Computed values

formula & space group & experimental value & functional & cell volume per atom [A^3/atom] \\
\hline
La4Pt4Bi3Sb & P-43m & - & GGA-PBEsol & 26.7 \\
Si$_{2}$GeC & P$\bar{4}$m2, #115 & - & GFN1-xTB (tight binding) & 16.3 \\
LiNbO3 & C2/m & LiNbO3 (R3c): volume 10.61 Å³/atom (293 K, diffraction) & SevenNet-0 (machine-learned potential) & 12.6 \\
Ag & Fm$\bar{3}$m, #225 & volume 17.06 Å³/atom (diffraction) & MACE-MPA-0 (machine-learned potential) & 18.0 \\
Ge$_{3}$Sn$_{3}$Si$_{2}$ & Cm, #8 & - & GGA-PBE & 27.7 \\
wurtzite LiCl & - & LiCl (Fm-3m): volume 17.00 Å³/atom (diffraction) & GGA-PBE & 21.1 \\
Co3Fe2Pt & Pmm2 & - & EAM (force field) & 11.7 \\
HfTiSi$_{4}$ & F222, #22 & - & GGA-PBE & 15.3 \\